Calculated properties

With LDA, we obtain for C2 In1 K1 O6 (R$\bar{3}$) a calculated E$_{gap}$ of 3.60 eV.
With MN12-L, we obtain for zinc-blende MgSe (F$\bar{4}$3m) ((001) plane strained biaxially by +3%) a calculated E$_{gap}$ of 3.14 eV. When unstrained MgSe (zinc blende, F-43m) is measured, the band gap is 4.05 eV (300 K).
Calculations on the barium copper hafnium telluride BaCu$_{2}$HfTe$_{4}$ (I222) with HSE06 yield a calculated E$_{gap}$ of 1.89 eV.
Calculations on Bi1 O2 P1 Pd2 Sc2 (P4mm) with r²SCAN yield a calculated E$_{gap}$ of 0.00 eV.
With HSE12, we obtain for the W-Co-Cu-Al compound WCoCuAl (P4mm) a calculated E$_{gap}$ of 0.00 eV.
Calculations on the Ti-Zn compound TiZn$_{3}$ (P6$_{3}$/mmc) (at the lattice parameters of ZrZn$_{3}$) with HSE06 yield a calculated E$_{gap}$ of 0.00 eV.
Calculations on the magnesium zinc oxide MgZnO$_{2}$ (R3m) (+3.6% (10$\bar{1}$0) biaxial strain, out-of-plane dimension fixed) with r²SCAN0 yield a calculated E$_{gap}$ of 4.13 eV. Experimentally, Mg0.5Zn0.5O (alloy) has a band gap of 4.5 eV (film).
Calculations on the barium strontium tin selenide BaSrSn$_{2}$Se$_{4}$ (P2/m) with DD-r²SCANH yield a calculated E$_{gap}$ of 1.83 eV.
With HSE06, we obtain for Br5 Ca1 Cl1 Pb2 (Cm) a calculated E$_{gap}$ of 4.20 eV.
Calculations on the potassium silver arsenide K$_{3}$Ag$_{3}$As$_{2}$ (R$\bar{3}$m) with HISS yield a calculated E$_{gap}$ of 1.89 eV.
With r²SCAN, we obtain for the gallium phosphide GaP a calculated E$_{gap}$ of 1.84 eV. In experiments on it, the band gap is 2.24 eV (sphalerite, 298 K).
With r²SCAN, we obtain for Ag1 B1 C4 N4 (P$\bar{4}$3m) (+2.25% axial strain along [111] at fixed cross-section) a calculated E$_{gap}$ of 4.65 eV.
With r²SCAN+rVV10, we obtain for the chromium boride CrB$_{4}$ (Immm) ((001) plane strained biaxially by -1.6%) a calculated E$_{gap}$ of 0.00 eV.
With r²SCAN+SOC, we obtain for Hf2ZrTa3Cu2 (I4mm) a calculated E$_{gap}$ of 0.00 eV.
With HSE06, we obtain for the beryllium zinc cadmium telluride BeZnCd$_{4}$Te$_{6}$ (Cm) a calculated E$_{gap}$ of 1.97 eV.
Calculations on Ag2 Ba2 F2 Se1 Te1 (P4mm) (+3% (100) biaxial strain, out-of-plane dimension fixed) with WC yield a calculated E$_{gap}$ of 0.93 eV.
Calculations on the Ti-Pt compound TiPt$_{3}$ (I4/mmm) with r²SCAN+SOC yield a calculated E$_{gap}$ of 0.00 eV.
Calculations on the cesium calcium phosphide CsCaP (P4/nmm) ((001) plane strained biaxially by +0.5%) with PBEsol yield a calculated E$_{gap}$ of 1.52 eV.
Calculations on CdZn3Te4 (R3m) (+4.5% uniaxial strain along [11-20]) with HSE06 yield a calculated E$_{gap}$ of 1.76 eV.
With B3PW91, we obtain for the lead silicide PbSi$_{5}$ (C2/m) a calculated E$_{gap}$ of 1.00 eV.
Calculations on SiC (Pnnm) with HSE06 yield a calculated E$_{gap}$ of 1.16 eV. When SiC (phase not stated) is measured, the band gap is 2.3 eV (298 K, one of two polymorphs).
With HSE06, we obtain for the Mo-Cu-Ga compound Mo$_{2}$CuGa (Pmmm) a calculated E$_{gap}$ of 0.00 eV.
Calculations on O4 Pb1 Si1 (P2/c) (at the lattice parameters of SnSiO$_{4}$) with PBEsol yield a calculated E$_{gap}$ of 1.34 eV.
With WC, we obtain for In5 P4 Sb1 (I$\bar{4}$m2) a calculated E$_{gap}$ of 0.00 eV.
Calculations on the niobium molybdenum sulfide Nb$_{3}$MoS$_{8}$ (R3m) with LDA yield a calculated E$_{gap}$ of 0.00 eV.
With HSE06, we obtain for the ruthenium germanide Ru$_{5}$Ge (P2/m) (-1% strain applied along the [010] axis) a calculated E$_{gap}$ of 0.00 eV.
Calculations on 2H-TaSe$_{2}$ (strained +1.12% in shear between [1$\bar{1}$00] and [0001]) with rev-vdW-DF2 yield a calculated E$_{gap}$ of 0.00 eV. In experiments on unstrained TaSe2 (2H, P63/mmc), the band gap is 0 eV (a metal, no gap).
With HSE06, we obtain for the lanthanum nickel phosphide LaNi$_{2}$P$_{2}$ (I4/mmm) (pressurized to 7.5 GPa) a calculated E$_{gap}$ of 0.00 eV. In the lab, LaNi2P2 (I4/mmm) at ambient pressure shows a band gap of 0 eV (a metal, no gap).
Calculations on the beryllium mercury zinc selenide BeHg$_{2}$Zn$_{2}$Se$_{5}$ (I$\bar{4}$m2) with HSE06 yield a calculated E$_{gap}$ of 1.40 eV.
Calculations on the barium calcium sulfide BaCa$_{2}$S$_{3}$ (Immm) with HSEsol yield a calculated E$_{gap}$ of 2.76 eV.
With HSE06, we obtain for the La-Hg-Hf-Bi compound LaHgHfBi$_{3}$ (P2$_{1}$/m) a calculated E$_{gap}$ of 0.00 eV.
Calculations on N4 O2 Ti3 Zr1 (Amm2) with r²SCAN+D3(BJ)-ATM yield a calculated E$_{gap}$ of 1.06 eV.